Within SevenNet-0 (machine-learned potential), rhombohedral CdSiF6 (R-3) is found to have a volume of 13.6 Å³ per atom. Within PET-OMat-S (machine-learned potential), monoclinic Nb2Co3Pd (C2) (remark: doubtful: the cell and its end members may not have kept one structure) is found to have an energy of mixing from NbPd2 and NbCo2 in the Immm structure of 58.79 meV/atom. Within GGA-PBEsol, tetragonal CaTl2SiSe4 (I-42m) (remark: doubtful) is found to have a static dielectric constant of 24.2. Within r2SCAN meta-GGA, AlN (F-43m) (-2% uniaxial strain along [110]) is found to have an energy relative to the unstrained cell of 4.642 meV/atom and a uniaxial stress, positive in tension of -7.231 GPa. In experiments on SnSe (Pnma), the formation enthalpy is -88.7 kJ/mol, or -0.46 eV/atom (298.15 K). alpha-SnSe (Pnma) was studied in rVV10, where its formation energy equals -0.47 eV per atom. triclinic Cu2GaBTeSe3 (P1) was studied in HSE06 hybrid DFT, where its density equals 5.724 g/cm³, its mean distance to the nearest neighbour equals 2.237 Å, its lattice constant a equals 5.553 Å, its lattice constant b equals 5.616 Å, its lattice constant c equals 6.575 Å and its mean distance from Se to its nearest neighbour equals 2.084 Å. Within DFT-LDA, SrAg2Al3 (P6/mmm) (on the lattice of SrPd2Al3) is found to have a density of states within about 0.2 eV of the Fermi level of 0.285 states/eV per atom. Within HSE06 hybrid DFT, rhombohedral Ba2SSe (R-3m) (-2.4% uniaxial strain along [0001]) is found to have a volume of 34.3 Å³ per atom. BaAuNiGa (R3m) was studied in GGA-PBEsol, where its elastic Debye temperature equals 152.0 K. tetragonal LaW2Al4 (I4/mmm) was studied in r2SCAN meta-GGA, where its resistivity from phonons at 300 K (in the basal plane) equals 28.09 μΩ cm, its resistivity from phonons at 300 K (along c) equals 40.00 μΩ cm, its electron-phonon coupling constant λ equals 0.422 and its electrons' mean free path at 300 K equals 5.707 nm. Within r2SCAN meta-GGA, tetragonal In2SnPb (I-4m2) is found to have a lattice constant a of 5.012 Å, a lattice constant c of 8.934 Å, a density of 8.221 g/cm³, a mean distance to the nearest neighbour of 3.357 Å, a shortest distance from In to its first shell of neighbours of 3.357 Å and a longest distance from In to its first shell of neighbours of 3.544 Å. cubic ScZr3O (Pm-3m) was studied in DFT-LDA, where its Poisson's ratio (Hill average) equals 0.288, its longitudinal speed of sound in a polycrystal equals 5.918 km/s, its transverse speed of sound in a polycrystal equals 3.231 km/s and its elastic Debye temperature equals 412.8 K. rhombohedral Cu4Ni2Sn3Sb3 (R32) (+2% biaxial strain in the (11-20) plane) was studied in r2SCAN+SOC, where its calculated band gap equals 0.00 eV. Within r2SCAN+rVV10, Mo3SSe5 (P3m1) is found to have a volume of 20.1 Å³ per atom. kesterite Cu2CdGeS4 (I-4) was studied in vdW-DF-C09, where its formation energy equals -0.56 eV per atom. Within r2SCAN meta-GGA, Sr2Mg3O5 (Immm) is found to have a volume of 12.9 Å³ per atom. Within r2SCAN meta-GGA, pseudobrookite Ga2TiO5 is found to have a formation energy of -2.51 eV per atom. Within r2SCAN meta-GGA, orthorhombic ScYN2 (Pmmm) is found to have a transverse speed of sound in a polycrystal of 5.236 km/s and an elastic Debye temperature of 730.2 K. Within r2SCAN-L, tetragonal CuNb2Sb3 (P-4m2) is found to have a volume of 20.0 Å³ per atom. Within vdW-DF3-opt1, orthorhombic SiTe2 (Ibam) (-1.5% biaxial strain in the (001) plane) (remark: without LO-TO splitting) is found to have a highest zone-center phonon of 391 cm⁻¹. Within HSE06+D3(BJ), Bi4S4I3Cl (Cm) is found to have a calculated smallest direct gap of 2.377 eV. anosovite-type Ta3N5 (+2.25% biaxial strain in the (010) plane, other dimensions held) was studied in MS2, where its calculated band gap equals 1.21 eV. cubic Ba2GaNbO6 (Fm-3m) was studied in mBEEF, where its volume equals 13.2 Å³ per atom. Within r2SCAN meta-GGA, monoclinic FrCs2I3F6 (C2/m) (remark: doubtful) is found to have a hole mass (harmonic mean over directions) of 1.969 m_e. Within HSE06 hybrid DFT, monoclinic K4HClBr2 (P2/m) is found to have a lattice constant a of 7.816 Å, a lattice constant b of 4.517 Å, a lattice constant c of 7.848 Å, a density of 2.240 g/cm³, a mean distance to the nearest neighbour of 3.133 Å and a β of the conventional cell of 109.3 °. Ga3AlP3Sb (Amm2) was studied in HSE06 hybrid DFT, where its electron effective mass equals 0.31 electron masses. Within DFT-LDA, cubic InSnAs (F-43m) is found to have a calculated band gap of 0.00 eV. Within r2SCAN+rVV10, RuNi2Cu (P-6m2) (+0.5% biaxial strain in the (11-20) plane) is found to have a calculated band gap of 0.00 eV. Within CHGNet 0.3.0+D3(BJ) (machine-learned potential), monoclinic MgLa2TiO6 (C2/m) (+2.4% uniaxial strain along [001], other dimensions held) is found to have an energy relative to the unstrained cell of 5.504 meV/atom and a uniaxial stress, positive in tension of 6.001 GPa. Within evGW0@PBEsol, HgZn3S4 (P-43m) is found to have a calculated band gap of 2.20 eV. Measurements on ScSe (Fm-3m) find a volume of 20.09 Å³/atom (diffraction). Within GGA-PBEsol, hexagonal ScSe (P6_3/mmc) is found to have a volume of 19.9 Å³ per atom. Within r2SCAN meta-GGA, rhombohedral TiSiCSn (R3m) is found to have a density of states within about 0.2 eV of the Fermi level of 0.680 states/eV per atom, a mean Fermi velocity of 2.864 10⁵ m/s, a spin polarisation near the Fermi level of 48.45 % and a largest spin moment on one atom of 1.250 μB.